Calculated properties

CSn9 [I-4] was studied in SevenNet-l3i5 (machine-learned potential), where its heat of formation equals 0.28 eV per atom.

rhombohedral lithium silver chloride (LiAgCl2) [R-3m, rhombohedral] was studied in PBE, where its theoretical minimum vertical band gap equals 2.875 eV.

trigonal magnesium cobalt oxide (MgCoO2) [P3m1, trigonal] was studied in PET-OMat-S (machine-learned potential), where its bulk modulus B_0 equals 120 GPa.

Experiment gives LaSb5O12 (R-3m) a volume of 13.96 Å³/atom (293 K, diffraction). rhombohedral LaSb5O12 [R-3m, rhombohedral] was studied in PBEsol, where its mean atomic volume equals 14.2 Å^3/atom.

trigonal tantalum vanadium nitride (TaVN2) [P3m1, trigonal] was studied in PET-MAD-S 1.6 (machine-learned potential), where its mean atomic volume equals 11.3 Å^3/atom.

Within PBE, monoclinic ordered In0.25Ga0.25Al0.5N [Cm, monoclinic] (+0.8% biaxial strain parallel to (001)) is found to have a cell parameter a of 12.04 Å, a length of lattice vector b of 3.278 Å, a unit cell dimension c of 5.643 Å, a theoretical density of 4.974 g cm⁻³, an avg. NN distance r_NN of 1.951 Å and a smallest first-neighbour distance of aluminum of 1.890 Å.

Within AM05, VWC2 [Pmm2] (remark: doubtful: it includes the strain energy of another functional's geometry) is found to have a heat of formation of -0.16 eV per atom.

L12 ScGa3 [Pm-3m, cubic] was studied in LAK (remark: doubtful), where its mean Fermi velocity ⟨v_F⟩ equals 6.416 10⁵ m/s.

Within PBE+U, rhombohedral Cs2Mn3SiF12 [R-3m, rhombohedral] is found to have a heat of formation of -3.19 eV per atom.

trigonal cadmium mercury sulfide (Cd2HgS3) [P3m1, trigonal] was studied in PBEsol, where its heat of formation equals -0.50 eV per atom.

Within PBEsol, orthorhombic cesium copper bromide (CsCu2Br3) [Cmcm, orthorhombic] (uniaxially strained by +0.5% along [010]) is found to have a conduction-band effective mass of 0.31 m_e.

Within PBEsol+D3(BJ)-ATM, trigonal TiPtSSe3 [P3m1, trigonal] is found to have an average DOS within approximately ±0.2 eV of the Fermi level of 0.310 states/eV per atom.

Within HSE06@PBE, Ga4Al4P3As5 [Pm] (+1.6% uniaxial strain along [010]) is found to have a theoretical E_g of 1.68 eV.

Within PBEsol+U, monoclinic Li2Cu2TeO6 [C2/m, monoclinic] is found to have a net magnetic moment μ of 0.00 μB per atom.

trigonal yttrium gallium nitride (YGaN2) [P3m1, trigonal] was studied in HSE06, where its theoretical E_g equals 1.95 eV.

orthorhombic cobalt tungsten phosphide (CoWP) [Pnma, orthorhombic] (-0.5% biaxial strain parallel to (001)) was studied in PBE (remark: doubtful: the average over energy may be far from the value at the Fermi level itself, and can even change the other way), where its average DOS within approximately ±0.4 eV of the Fermi level equals 0.639 states/eV per atom.

trigonal ordered Ge0.875Sn0.125 [P3m1, trigonal] was studied in PET-MAD-S 1.6 (machine-learned potential), where its mean atomic volume equals 24.6 Å^3/atom.

Within optB88-vdW, Pd3AlPb2Cl2 [Imm2] is found to have a heat of formation of -0.38 eV per atom.

orthorhombic Ba4AlFeNb2O12 [Amm2, orthorhombic] (+4.5% axial strain along [010] at fixed cross-section) was studied in PBE (remark: doubtful), where its largest Ba–ligand distance in the first coordination shell equals 3.085 Å.

orthorhombic SnTiSi2O8 [Pmmm, orthorhombic] (in the SnGeSi2O8 lattice) was studied in WC, where its theoretical minimum vertical band gap equals 1.414 eV.

monoclinic ordered Ge0.2Si0.8C [Cm, monoclinic] was studied in GFN1-xTB (tight binding), where its mean atomic volume equals 11.5 Å^3/atom.

Within PBEsol, TaAs [I41md] (-0.8% biaxial strain in the (001) plane) is found to have a strain perpendicular to the (001) plane of 0.870 %.

Experiment gives MoP (P-6m2) a band gap of 0 eV (a metal, no gap). tetragonal molybdenum phosphide (MoP) [I41md, tetragonal] was studied in PBEsol, where its theoretical E_g equals 0.00 eV.

Within LDA, tetragonal ZnSbBiS [P4/nmm, tetragonal] (3 GPa) is found to have a mean atomic volume of 21.9 Å^3/atom.